DFT results

| compound | symmetry | theory | remark | result | experiment |
|---|---|---|---|---|---|
| TaVS6 | #2 | r2SCAN meta-GGA | - | largest atomic moment 0.66 μB; magnetisation 0.00 T; lead of parallel spins over the best other order -14 meV per magnetic atom | - |
| CaFe3Ti4O12 | Im-3 | r²SCAN+U | the magnetic order is undecided | largest atomic moment 3.42 μB; magnetisation 0.67 T; lead of parallel spins over the best other order 0.0 meV per magnetic atom | ordered moment = 3.78 μB (for Fe, 1.5 K, neutron powder diffraction) |
| Fe2Ga3Al5 | #8 | r2SCAN meta-GGA | - | largest atomic moment 1.37 μB; magnetisation 0.00 T; size of the spin polarisation at Fermi level 0.00 %; lead of parallel spins over the best other order -10 meV per magnetic atom | - |
| Pr3CoO6 | #36 | r²SCAN+U | 4f moments left out | largest atomic moment 2.79 μB; magnetisation 0.30 T; lead of parallel spins over the best other order 1 meV per magnetic atom | - |
| Sc4Si3 | #63 | r2SCAN meta-GGA | the magnetic order is undecided | largest atomic moment 0.12 μB; magnetisation 0.04 T; size of the spin polarisation at Fermi level 16 %; lead of parallel spins over the best other order 1 meV per magnetic atom | - |
| Ti8Ta18Mn | #229 | r2SCAN meta-GGA | - | largest atomic moment 3.74 μB; magnetisation 0.00 T; size of the spin polarisation at Fermi level 0.00 %; lead of parallel spins over the best other order -124 meV per magnetic atom | - |
| InAlNbSe5 | #1 | r²SCAN+rVV10 | the magnetic order is undecided | largest atomic moment 0.55 μB; magnetisation 0.05 T; size of the spin polarisation at Fermi level 57 %; lead of parallel spins over the best other order 0.0 meV per magnetic atom | - |
| V11Mn8Al5 | #12 | r2SCAN meta-GGA | - | largest atomic moment 3.01 μB; magnetisation 0.52 T; size of the spin polarisation at Fermi level 21 % | - |